crystal  symmetry  method  average volume per atom [Å^3/atom]  measured
orthorhombic BBO (BaB2O4)  Pbcn  r2SCAN  14  BaB2O4 (R3c): volume = 13.66 Å³/atom (163 K, diffraction)